{"compound": "monoclinic Mn₃IrRhTe₈", "space_group": "No. 8", "system": "at p = 4 GPa", "method": "r2SCAN", "remark": "doubtful: it relaxed to a cell whose proportions differ from the given one's by over 8%", "volume [Å3/atom]": 24.2}
{"compound": "Ca2In3MnS8", "space_group": "R-3m", "method": "r2SCAN", "volume [Å3/atom]": 24.1}
{"compound": "hexagonal tantalum monophosphide", "space_group": "No. 189", "method": "r2SCAN", "volume [Å3/atom]": 17.9}
{"compound": "baddeleyite titanium(IV) oxide", "system": "under uniaxial strain of +1% in the [010] direction", "method": "PBEsol", "volume [Å3/atom]": 9.6, "expt.": "unstrained TiO2 (P21/c): volume = 8.68 Å³/atom (diffraction)"}